{"formula": "ZrV4Mo", "sg": "F-43m", "xc": "optB88-vdW", "cell volume per atom [Å³ per atom]": 15.3}
{"formula": "Ag₂CaSiSe₄", "sg": "No. 23", "xc": "r²SCAN+D3(BJ)", "cell volume per atom [Å³ per atom]": 23.7}
{"formula": "Ag₄Ti₅ScIn₂", "sg": "No. 139", "xc": "SevenNet-0 (machine-learned potential)", "cell volume per atom [Å³ per atom]": 18.8}
{"formula": "V₂HfSrO₈", "sg": "No. 12", "xc": "DFT-PBEsol", "cell volume per atom [Å³ per atom]": 15.2}
{"formula": "Rh₂Mo", "sg": "No. 63", "xc": "HISS+SOC", "cell volume per atom [Å³ per atom]": 13.8}
{"formula": "SnSrO₃", "sg": "No. 63", "xc": "DFT-r2SCAN", "cell volume per atom [Å³ per atom]": 13.2, "measured": "SnSrO3 (Pnma): volume = 13.13 Å³/atom (diffraction)"}
{"formula": "Li2Ta2SeS3", "sg": "P3m1", "xc": "PET-OMat-S (machine-learned potential)", "cell volume per atom [Å³ per atom]": 16.4}
{"formula": "ordered Zn₀.₅Hg₀.₅Te", "sg": "No. 115", "xc": "DFT (LDA)", "cell volume per atom [Å³ per atom]": 30.1}
{"formula": "ordered In₀.₅Al₀.₅N", "sg": "No. 166", "xc": "DFT (LDA)", "cell volume per atom [Å³ per atom]": 10.3}
{"formula": "stannite-type CdCu₂GeTe₄", "xc": "PET-OMAD-S (machine-learned potential)", "cell volume per atom [Å³ per atom]": 28.1}
{"formula": "ZnMg₅O₆", "sg": "No. 155", "case": "(0001) in-plane biaxial strain of -0.5%", "xc": "rigid-ion Morse (force field)", "cell volume per atom [Å³ per atom]": 11.1}
{"formula": "Cu₂Sn₃Al", "sg": "No. 42", "xc": "DFT-r2SCAN", "cell volume per atom [Å³ per atom]": 19.1}
{"formula": "Ti₆BP₂", "sg": "No. 189", "xc": "OFR2", "cell volume per atom [Å³ per atom]": 13.8}
{"formula": "YbCs₂Cl₄", "sg": "No. 139", "case": "at a pressure of 3 GPa", "xc": "N12", "cell volume per atom [Å³ per atom]": 30.9}
{"formula": "AlPt₂Pd₂", "sg": "No. 12", "xc": "DFT-PBEsol", "cell volume per atom [Å³ per atom]": 14.5}
{"formula": "Pb2CdSn3Te6", "sg": "C2/m", "xc": "PET-MAD-S 1.6 (machine-learned potential)", "cell volume per atom [Å³ per atom]": 32.7}
{"formula": "Al₃V₂Nb", "sg": "No. 12", "xc": "rev-vdW-DF2", "cell volume per atom [Å³ per atom]": 15.0}
{"formula": "SrRaBr₄", "sg": "No. 166", "xc": "DFT-HSE06", "cell volume per atom [Å³ per atom]": 37.5}
{"formula": "Li₃N", "sg": "No. 221", "xc": "PET-MAD-S 1.6 (machine-learned potential)", "cell volume per atom [Å³ per atom]": 14.5, "measured": "Li3N (P6/mmm): volume = 11.36 Å³/atom (diffraction)"}
{"formula": "Mg2SSe", "sg": "R-3m", "xc": "PET-OMat-S (machine-learned potential)", "cell volume per atom [Å³ per atom]": 19.3}
{"formula": "Zn₂KBO₃Cl₂", "sg": "No. 155", "case": "(0001) in-plane biaxial strain of +1.5%", "xc": "DFT-HSE06", "cell volume per atom [Å³ per atom]": 21.4}
{"formula": "Rh₃Ti₂Y", "sg": "No. 123", "xc": "PET-OMat-S (machine-learned potential)", "cell volume per atom [Å³ per atom]": 16.7}
{"formula": "Ca3Al2Te6", "sg": "R3", "xc": "DFT (LDA)", "cell volume per atom [Å³ per atom]": 35.1}
{"formula": "Ga₃BNSb₃", "sg": "No. 8", "xc": "DFT-HSE06", "cell volume per atom [Å³ per atom]": 21.7}
{"formula": "PdFr₂H₆", "sg": "No. 225", "case": "at a pressure of 3 GPa", "xc": "r²SCAN+SOC", "cell volume per atom [Å³ per atom]": 18.2}
{"formula": "Mo₃MnS₈", "sg": "No. 166", "xc": "rVV10", "cell volume per atom [Å³ per atom]": 18.7}
{"formula": "Al₂Ga₄N₄SbP", "sg": "No. 8", "xc": "DFT-HSE06", "cell volume per atom [Å³ per atom]": 14.6}
{"formula": "hexagonal SnPt", "case": "(112̄0) in-plane biaxial strain of +0.8%", "xc": "DFT-HSE06", "cell volume per atom [Å³ per atom]": 20.3, "measured": "unstrained SnPt (P63/mmc): volume = 19.91 Å³/atom (diffraction)"}
{"formula": "WTi3C4", "sg": "Amm2", "xc": "DFT-PBEsol", "cell volume per atom [Å³ per atom]": 12.8}
{"formula": "BiCdP", "sg": "No. 24", "xc": "DFT-HSE06", "cell volume per atom [Å³ per atom]": 27.7}
{"formula": "Al₄YSr", "sg": "No. 216", "case": "(110) in-plane biaxial strain of +0.5%", "xc": "DFT (LDA)", "cell volume per atom [Å³ per atom]": 20.6}
{"formula": "CuNiRhHf", "sg": "No. 47", "case": "(001) in-plane biaxial strain of +0.8%", "xc": "DFT-PBEsol", "cell volume per atom [Å³ per atom]": 13.7}